| compound | space group | case | lab value | theory | remark | result |
|---|---|---|---|---|---|---|
| SrCuTeO6 | P312, trigonal | - | - | PBEsol | - | electronic DOS in a window of about ±0.4 eV centered on the Fermi energy 0.396 states/eV per atom; spin polarization P close to the Fermi level 40.48 %; largest on-site spin moment 0.414 μB |
| NiCu2Al2 | - | (010)-oriented slab, approximately 7 Å in thickness, {001}-oriented in the parent tetragonal frame, tin in place of the outermost aluminum | - | HSE06 | - | workfunction 4.44 eV |
| InGa2Al2P5 | I-4m2, tetragonal | (100)-oriented surface, 3.9 Å thick layer | - | HSE06 | - | computed minimum direct band gap 2.579 eV |
| RhIn4 | P4/mmm | - | - | r2SCAN | - | average volume per atom 24.3 Å³/atom |
| Pt2AuCu5 | I4/mmm, tetragonal | - | - | r2SCAN | - | a 5.465 Å; unit cell dimension c 7.128 Å |
| Co3Zn2Ge2 | - | (0001)-oriented slab, approximately 13 Å thick, indexed in the unit cell of the ordered structure | - | LDA | - | electronic DOS in a window of about ±0.2 eV centered on the Fermi energy 0.623 states/eV per atom |
| K2NaScF6 | I4/m, tetragonal | (100)-oriented surface, 11.9 Å thick layer | - | r2SCAN | - | ionization potential 7.11 eV |
| Zr4CN3 | P-1, triclinic | Cl_C center, 1 in every 4 substituted | - | GAM | doubtful: it includes the strain energy of another functional's geometry | substitution energy 1.39 eV |
| Mg2CuAs2O8 | P-1, triclinic | - | - | r²SCAN+rVV10 | - | largest on-site spin moment 0.700 μB |
| CuAgSn2Zn2Mn2Se8 | C2, monoclinic | - | - | r2SCAN | doubtful: it includes the strain energy of another functional's geometry | mixing energy relative to CuSnZnMnSe4 and AgSnZnMnSe4 in the I-4 structure 0.593 meV atom⁻¹ |
| Ba3AlN3 | P63/m, hexagonal | (0001)-oriented surface, 11.1 Å thick layer | - | PBEsol | - | ionization potential 2.85 eV |
| La2AgGa2 | P4/mbm, tetragonal | (100)-oriented surface, 10.6 Å thick layer | - | r2SCAN | - | electronic DOS in a window of about ±0.2 eV centered on the Fermi energy 0.872 states/eV per atom |
| CdAs2 | I4122, tetragonal | Bi_As center, doped with 6.25% bismuth | undoped CdAs2 (I4122): band gap = 1.0 eV (approximate value, crystalline) | HSE06 | - | computed width of the largest electronic gap close to EF 0.809 eV; computed energy gap between occupied and unoccupied states 0.809 eV |
| Ba2YAg3Bi4 | P-4m2 | neutral Bi-on-Ag antisite (4-fold site), 30-atom cell | - | r2SCAN | - | mean outward relaxation of the nearest neighbours around the defect 0.398 Å; maximum atomic displacement in the host lattice 0.406 Å |
| In2Ga3P4As | Cm, monoclinic | (010)-oriented surface, 6.0 Å thick layer | - | PBEsol | - | computed bandgap energy 0.35 eV |
| BaI4 | P-1, triclinic | (100)-oriented surface, 5.7 Å thick layer | - | r²SCAN+D3(BJ)-ATM | doubtful: it includes the strain energy of another functional's geometry | γ_surf 0.19 J/m² |
| In2PAs | Pmm2, orthorhombic | V_In⁰ center (site 3 of 5), periodic cell with 32 atoms | - | AM05 | - | largest on-site spin moment 0.457 μB |
| Sr2BiF2 | I4/mmm, tetragonal | (101)-oriented surface, 11.6 Å thick layer | - | r2SCAN | - | average nearest-neighbor distance 2.602 Å; height difference between the highest and lowest nuclei in the film 10.20 Å; shortest interatomic contact 2.356 Å |
| TiVO4 | I41md, tetragonal | - | - | WC | - | electronic DOS in a window of about ±0.4 eV centered on the Fermi energy 0.313 states/eV per atom; spin polarization P close to the Fermi level 91.36 %; largest on-site spin moment 0.938 μB |
| MnGaAl | P42/mmc, tetragonal | Mn_Al⁰ center, supercell size: 24 atoms, reference: pure elements | - | PBEsol | - | E_f 1.62 eV |
| C3Se2Cl4 | P21/m, monoclinic | V_Se⁰ center, supercell size: 36 atoms, reference: pure elements | - | r²SCAN-L | doubtful: it includes the strain energy of another functional's geometry | E_f 1.78 eV |
| AlGa2B3N6 | P31m, trigonal | - | - | HSE06@PBE | - | computed bandgap energy 5.14 eV |
| HfZrNb2Sn2 | I4mm | - | - | r²SCAN+rVV10+SOC | - | electronic DOS in a window of about ±0.4 eV centered on the Fermi energy 0.551 states/eV per atom |
| VPd7 | I4/mmm, tetragonal | (100)-oriented surface, 7.7 Å thick layer | - | HSEsol | doubtful: it includes the strain energy of another functional's geometry | γ_surf 1.86 J/m² |
| Ba3Pt7B2 | C2/m, monoclinic | Ga_B center, 1 in every 6 substituted | - | HSE12 | - | electronic DOS in a window of about ±0.4 eV centered on the Fermi energy 0.203 states/eV per atom |
| Ba2CuO3 | Immm, orthorhombic | Pd_Cu center, 1 in every 5 substituted | - | HSE06 | - | electronic DOS in a window of about ±0.4 eV centered on the Fermi energy 0.051 states/eV per atom |
| HfTa2Pt2S10 | P-1, triclinic | Cl_S center (next to 1 Hf and 2 Ta), 1 in every 20 substituted | - | r2SCAN | doubtful: it includes the strain energy of another functional's geometry | substitution energy -0.25 eV |
| ZrS3 | P21/m | Ga substituting for Zr, 1 in 8 | - | rVV10 | - | net spin magnetization integrated over the cell 1 μB; largest on-site spin moment 0.134 μB |
| LuYO4 | Cm, monoclinic | (010)-oriented surface, 7.3 Å thick layer | - | HSEsol+SOC | - | electron affinity χ 1.21 eV |
| Al4PAsSb2 | P3m1, trigonal | - | - | LDA | doubtful: the gap is so narrow that the bands may be inverted | directionally averaged hole effective mass (harmonic mean) 0.254 m_0 |
| BaZrO3 | I4/mcm | Ge substituting for O (4-fold site), 1 in 24 | undoped BaZrO3 (cubic perovskite, Pm-3m): band gap = 4.74 eV (UV-visible transmittance) | HSE06 | - | computed width of the largest electronic gap close to EF 1.749 eV; computed energy gap between occupied and unoccupied states 1.522 eV; net spin magnetization integrated over the cell 2 μB; largest on-site spin moment 0.703 μB |
| beta1-Cu3Al | - | Cd_Al center, doped with 25% cadmium | - | vdW-DF-C09 | doubtful: the k-mesh, or the interpolation on it, may be too coarse | electronic DOS in a window of about ±0.4 eV centered on the Fermi energy 0.292 states/eV per atom |